Calculated properties

Within r2SCAN+D3(BJ), a neutral Cd vacancy (site 5 of 5) in Mg3Cd5Se2Te6 in R3m (48-atom cell, from the pure elements) (remark: doubtful: it includes the strain energy of another functional's geometry) is found to have a ΔE_f of 3.53 eV. Within PBE+D3, a nanosheet of InLiBr₂I₂ in P2/m (N = 2 layers) is found to have an EA of 5.09 eV. Within PBEsol, MoP4 in C2/c is found to have a lattice constant a of 5.299 Å, a unit cell dimension b of 11.12 Å, a c-axis length of 5.781 Å, a volumetric mass density of 4.575 g cm⁻³, an avg. NN distance r_NN of 2.242 Å and an angle between the a and c axes of the conventional cell of 110.5 °. As measured, it has a = 5.313, b = 11.139, c = 5.82 Å (on the paper's own axes). Within LDA, MnFePt in P3m1 is found to have a density of electronic states g(E) within roughly 0.2 eV on either side of the Fermi level of 1.255 states/eV per atom and a mean Fermi speed of 3.290 10⁵ m/s. NbLuO₄ in P2/c was studied in PBEsol, where its average electron effective mass equals 2.09 m_e. GaSc₅N₆ in P3̄m1 was studied in r2SCAN, where its theoretical largest energy gap near the Fermi level equals 0.650 eV and its theoretical ε(lowest unoccupied) − ε(highest occupied) equals 0.650 eV. Within rSCAN, a (0001)-oriented film of Co₂Fe (parent-cubic {111} orientation, with a thickness of about 12 Å) is found to have a density of electronic states g(E) within roughly 0.2 eV on either side of the Fermi level of 1.049 states/eV per atom, a spin polarisation of the electronic states near the Fermi level of -73.34 % and a maximum site-projected spin moment of 2.847 μ_B. Within r2SCAN+rVV10, the (100) surface of Pb₇S₆Se in C2/m (8.6 Å thick layer) is found to have an EA of 3.92 eV. Within PBE, the (100) surface of alpha-ThSi2-type LaSi₂ (4.3 Å thick layer) (remark: doubtful) is found to have a density of electronic states g(E) within roughly 0.2 eV on either side of the Fermi level of 0.343 states/eV per atom. The (112̄0) surface of MoNb₂CN₂ in P6̄m2 (7.4 Å thick layer) was studied in PBE, where its density of electronic states g(E) within roughly 0.2 eV on either side of the Fermi level equals 0.618 states/eV per atom. Cr2CO in P-6m2 was studied in revPBE (remark: doubtful), where its density of electronic states g(E) within roughly 0.2 eV on either side of the Fermi level equals 0.785 states/eV per atom and its mean Fermi speed equals 3.469 10⁵ m/s. The point defect Hᵢ⁰ in rutile (TiO₂) (24 atoms/cell) was studied in r2SCAN, where its largest atomic shift in the host crystal equals 0.236 Å. Within PBE, the (010) surface of Ta₂O₅ in Pmmn (13.1 Å thick layer) is found to have an ionization energy of 5.59 eV. Within PBE, the point defect V_Nb⁰ in ordered Ta₀.₅Nb₀.₅C in R3̄m (32 atoms/cell) is found to have a density of electronic states g(E) within roughly 0.4 eV on either side of the Fermi level of 0.324 states/eV per atom. A nanosheet of 2H-VTe₂ in P6₃/mmc (1L) was studied in PET-OMat-S (machine-learned potential) (remark: doubtful: it includes the strain energy of another functional's geometry), where its energy of cleavage equals 0.00 J/m2. The (110) surface of B2 MnNi (10.1 Å thick layer) was studied in PBEsol, where its specific surface energy equals 2.04 J/m2. The (111) surface of fcc Ru (8.8 Å thick layer) was studied in PET-MAD-S 1.6 (machine-learned potential), where its specific surface energy equals 2.32 J/m2. Pb₂Cs₂I₃ClBr₂ in Fmmm was studied in SevenNet-0 (machine-learned potential), where its ΔE_f equals -1.31 eV atom⁻¹. Within HSE06@PBE, a sheet of Si2Ge2H (with Cl for the outermost H) is found to have a theoretical VBM–CBM gap of 0.91 eV. Within r2SCAN+D4, a nanosheet of InSe in R3m (N = 2 layers) is found to have a theoretical min. direct gap of 1.531 eV. Experimentally, bulk InSe (rhombohedral, R3m) has a smallest direct gap of 1.35 eV. The (100) surface of InAg in C2/m (7.2 Å thick layer) was studied in PBEsol (remark: doubtful: the k-mesh, or the interpolation on it, may be too coarse), where its workfunction equals 4.29 eV. Within PBEsol, Mg₃STe₂ in Immm is found to have a highest phonon frequency at q = 0 for the cell used in the calculation of 308.8 cm⁻¹. The (100) surface of PtBi2 in I4/mmm (8.5 Å film) was studied in PBE, where its specific surface energy equals 0.53 J/m2. Within PBEsol, the (100) surface of Al₆Ga in C2/m (9.4 Å thick layer) is found to have an avg. NN distance r_NN of 2.787 Å, a geometric slab thickness excluding atomic radii of 8.664 Å and a shortest interatomic distance of 2.772 Å. The (10-10) surface of LiMg2 in R32 (9.5 Å film) was studied in PBE, where its specific surface energy equals 0.67 J/m2. Within PBE+D3(BJ), a (111)-oriented film of CdLi (around 8 angstroms thick, outermost cadmium swapped out for zinc) is found to have a workfunction of 2.71 eV. The (112̄0) surface of ordered Cd₀.₅Zn₀.₅O in R3m (6.9 Å thick layer) was studied in PBE, where its specific surface energy equals 0.63 J/m2. TiBr₂Cl₂ in P2 was studied in PBE+D3(BJ), where its alloy formation enthalpy from the P2/c parent compounds TiCl₄ and TiBr₄ equals 2.240 meV atom⁻¹. Within PBE, the (101) surface of Co₂SrAs₂ in I4/mmm (7.4 Å thick layer) is found to have a specific surface energy of 0.89 J/m2. The (112̄0) surface of GeC in R3̄m (9.8 Å thick layer) was studied in r2SCAN (remark: doubtful: it includes the strain energy of another functional's geometry), where its specific surface energy equals 1.62 J/m2. The (112̄0) surface of WNbCN in P3m1 (8.7 Å thick layer) was studied in LDA, where its workfunction equals 4.62 eV. Within r2SCAN, the (100) surface of SnNiAg₂ in Pmn2₁ (4.6 Å thick layer) is found to have a theoretical VBM–CBM gap of 0.00 eV.